{"compound": "hafnium(IV) oxide (HfO₂)", "system": "(100)-oriented film, about 10 Å thick", "method": "HSE06@PBE", "calculated lowest direct bandgap [eV]": 5.925}
{"compound": "rock-salt RbF", "space_group": "Fm-3m", "system": "(001) surface, 14.4 Å film", "method": "HSE06@PBE", "calculated lowest direct bandgap [eV]": 6.784, "measured": "bulk RbF (Fm-3m): band gap = 10.4 eV"}
{"compound": "ordered Si₀.₅Ge₀.₅ (0 1 0)", "space_group": "#25", "system": "21.8 Å film, hydrogen-capped", "method": "rVV10", "calculated lowest direct bandgap [eV]": 0.873}
{"compound": "Al₂BN₃", "space_group": "#36", "method": "DFT-LDA", "calculated lowest direct bandgap [eV]": 4.733}
{"compound": "BiCdClS₂ (0 0 1)", "space_group": "#62", "system": "12.5 Å film", "method": "DFT-LDA", "calculated lowest direct bandgap [eV]": 0.871}
{"compound": "ordered GaTe₀.₅Se₀.₅", "space_group": "#156", "system": "two-dimensional crystal, 3 layers", "method": "r2SCAN+rVV10", "calculated lowest direct bandgap [eV]": 0.954, "measured": "GaTe0.5Se0.5 (alloy, monoclinic, C2/m): band gap = 1.8 eV (nanostructure, photoluminescence)"}
{"compound": "MgZnTe2", "space_group": "R3m", "system": "(11-20) surface, 6.6 Å film", "method": "DFT (PBEsol)", "calculated lowest direct bandgap [eV]": 1.993}
{"compound": "SSb₂SeTe", "space_group": "#160", "method": "HSE06@PBE", "calculated lowest direct bandgap [eV]": 0.663}
{"compound": "germanium(II) sulfide (GeS)", "space_group": "#160", "system": "(112̄0) surface plane, 3.8 Å film", "method": "DFT (PBEsol)", "calculated lowest direct bandgap [eV]": 1.558, "measured": "bulk GeS (Pnma): smallest direct gap = 1.6 eV (single crystal, room-temperature absorption)"}
{"compound": "GeSi₂ (112̄0)", "space_group": "#164", "system": "7.8 Å film, hydrogen-capped", "method": "HSE06@PBE", "calculated lowest direct bandgap [eV]": 1.826}
{"compound": "tin(II) oxide (SnO)", "space_group": "#31", "method": "HSE06@PBE", "calculated lowest direct bandgap [eV]": 2.555, "measured": "SnO (P4/nmm): smallest direct gap = 2.27 eV"}
{"compound": "CdPbSeTe", "space_group": "P3m1", "system": "(11-20) surface, 6.9 Å film", "method": "optB88-vdW", "calculated lowest direct bandgap [eV]": 1.743}
{"compound": "θ-aluminum(III) oxide (0 0 1)", "space_group": "#12", "system": "5.5 Å film", "method": "HSE06@PBE", "calculated lowest direct bandgap [eV]": 4.740, "measured": "bulk Al2O3 (R-3c): band gap = 8.8 eV"}
{"compound": "ClCuGaP (112̄0)", "space_group": "#160", "system": "7.7 Å film", "method": "DFT (PBE)", "calculated lowest direct bandgap [eV]": 1.921}
{"compound": "B6P", "space_group": "R-3m", "method": "PBE+D3(BJ)", "calculated lowest direct bandgap [eV]": 2.530}
{"compound": "3R-moly disulfide", "space_group": "#160", "method": "RPBE", "calculated lowest direct bandgap [eV]": 1.768}
{"compound": "calcium dihydride (CaH₂)", "space_group": "#225", "system": "(1 1 0) surface plane, 5.7 Å film", "method": "hybrid DFT (HSE06)", "calculated lowest direct bandgap [eV]": 2.501}
{"compound": "gallium aluminum arsenide Ga₂AlAs₃", "space_group": "#44", "system": "(0 1 0) surface plane, 18.3 Å film", "method": "optB88-vdW", "calculated lowest direct bandgap [eV]": 1.035}
{"compound": "ScGe2SbS5", "space_group": "P3m1", "system": "sheet, 2 layers", "method": "rev-vdW-DF2", "remark": "doubtful: the gap is so narrow that the bands may be crossed or inverted", "calculated lowest direct bandgap [eV]": 0.085}
{"compound": "CCsNS (1 0 0)", "space_group": "#62", "system": "11.9 Å film", "method": "PBE0@PBE", "calculated lowest direct bandgap [eV]": 5.965}
{"compound": "Al₂As₅BIn₂ (0 1 0)", "space_group": "#8", "system": "6.0 Å film", "method": "HSE06@PBE", "calculated lowest direct bandgap [eV]": 0.987}
{"compound": "AlAs₂Ga₂P (0 1 0)", "space_group": "#44", "system": "18.0 Å film", "method": "HSE06@PBE", "calculated lowest direct bandgap [eV]": 2.028}
{"compound": "monoclinic caustic soda (0 1 0)", "space_group": "#11", "system": "8.4 Å film", "method": "r2SCAN+D3(BJ)", "calculated lowest direct bandgap [eV]": 3.288}
{"compound": "ordered Sb₂S₀.₅Se₀.₅Te₂", "space_group": "#6", "method": "PBE+D3", "calculated lowest direct bandgap [eV]": 0.438}
{"compound": "ordered Mg₀.₂Zn₀.₈Te (112̄0)", "space_group": "#160", "system": "4.3 Å film", "method": "DFT (r2SCAN)", "calculated lowest direct bandgap [eV]": 2.541}
{"compound": "AlAs₂Ga₂Sb (0 1 0)", "space_group": "#44", "system": "8.3 Å film", "method": "LAK", "calculated lowest direct bandgap [eV]": 1.429}
{"compound": "cubic dilithium sulfide (1 1 0)", "system": "10.1 Å film", "method": "hybrid DFT (HSE06)", "calculated lowest direct bandgap [eV]": 4.440}
{"compound": "HfZrSe4", "space_group": "C2/m", "system": "sheet, 1 layer", "method": "GLLB-SC", "calculated lowest direct bandgap [eV]": 1.139}
{"compound": "ordered WS₀.₅Se₁.₅", "space_group": "#11", "system": "two-dimensional crystal, 2 layers", "method": "HSE06@PBE", "calculated lowest direct bandgap [eV]": 1.862}
{"compound": "zinc-blende ZnSe (1 1 0)", "space_group": "#216", "system": "15.9 Å film", "method": "r2SCAN+D3(BJ)", "calculated lowest direct bandgap [eV]": 2.216, "measured": "bulk ZnSe (zincblende, F-43m): band gap = 2.82 eV (0 K)"}
{"compound": "BiSbTe₃", "space_group": "#160", "system": "two-dimensional crystal, 1 layer", "method": "DFT-LDA", "calculated lowest direct bandgap [eV]": 1.005}
{"compound": "tin germanide SnGe₅", "space_group": "#12", "system": "(0 0 1) surface plane, 10.7 Å film, hydrogen-capped", "method": "HSEsol", "calculated lowest direct bandgap [eV]": 1.185}